First-principles data

According to PET-MAD-S 1.6+D3(BJ) (machine-learned potential), 2H-WSe2 (space group P6_3/mmc, No. 194) (under biaxial strain of -0.75% in the (0001) plane) has a cell volume per atom of 20.6 A^3/atom. When unstrained WSe2 (P63/mmc) is measured, the volume is 20.15 Å³/atom (diffraction).

At the DFT-PBEsol level, monoclinic Cd4S2SeTe (space group Cm, No. 8) ((001) in-plane biaxial strain of -3%, no out-of-plane cell relaxation) shows a harmonic mean of the directional hole effective masses of 0.225 mₑ, an elastic strain energy of 20.20 meV/atom and an average in-plane stress (tensile positive) of -3.950 GPa.

At the DFT-PBE level, orthorhombic LiAsCr4O8 (space group Imm2, No. 44) shows a largest atomic spin magnetic moment of 2.669 μ_B.

At the GLLB-SC level, monoclinic Te2GeO6 (space group P2_1/c, No. 14) (uniaxial strain ∥ [001]: +2%) shows a theoretical minimum direct band gap of 6.215 eV.

According to DFT-PBEsol, NaTiO2 (space group R-3m) has a volumetric mass density of 3.292 g/cm^3, an average nearest-neighbor distance ⟨d_NN⟩ of 2.083 angstrom, an a-axis lattice constant of 3.018 angstrom, a unit cell dimension c of 19.74 angstrom and a mean distance between the sodium site and the 2 closest atoms of 2.258 angstrom. Experiment gives it a = 3.045, c = 16.262 Å (295 K, powder diffraction).

At the DFT-PBEsol level, Zn5S4Se (space group R3m) shows a cell volume per atom of 19.9 A^3/atom.

According to SevenNet-l3i5 (machine-learned potential), cubic Mg3CdS4 (space group P-43m, No. 215) (under biaxial strain of -3% in the (111) plane) has a cell volume per atom of 23.0 A^3/atom.

At the DFT (LDA) level, trigonal Sn3Ge3Si2 (space group P3m1, No. 156) shows an E_f of 0.14 eV/atom.

According to PBE+D3(BJ), trigonal Bi2TeSe (space group P3m1, No. 156) (uniaxial strain ∥ [1-100]: -3%) has a theoretical bandgap of 0.00 eV.

At the DFT (r2SCAN) level, cubic ZrO2 (space group Fm-3m, No. 225) shows a cell volume per atom of 11.0 A^3/atom. In experiments on it, the volume is 11.34 Å³/atom (diffraction).

At the DFT (r2SCAN) level, monoclinic Y3In2Al2GaN8 (space group Cm, No. 8) (uniaxial strain ∥ [100]: -2.4%) shows an elastic strain energy of 5.221 meV/atom and an applied uniaxial stress (σ > 0 for tension) of -6.161 GPa.

According to HSEsol, 3R-CuInO2 ((11-20) in-plane biaxial strain of +2.25%, no out-of-plane cell relaxation) has a theoretical minimum direct band gap of 2.251 eV.

According to hybrid DFT (HSE06), MnSnO4 (space group Cmmm) has a largest atomic spin magnetic moment of 3.050 μ_B.

At the DFT-PBEsol level, defect chalcopyrite ZnGa2S4 (uniaxial strain ∥ [100]: -0.5%) shows a cell volume per atom of 20.3 A^3/atom.

At the DFT (LDA) level, InSbSe3 (space group R3m) (at 8 GPa) shows a cell volume per atom of 21.6 A^3/atom.

At the vdW-DF2 level, orthorhombic BaSrHfTiO6 (space group Pmm2, No. 25) (remark: doubtful) shows a harmonic mean of the directional hole effective masses of 1.341 mₑ.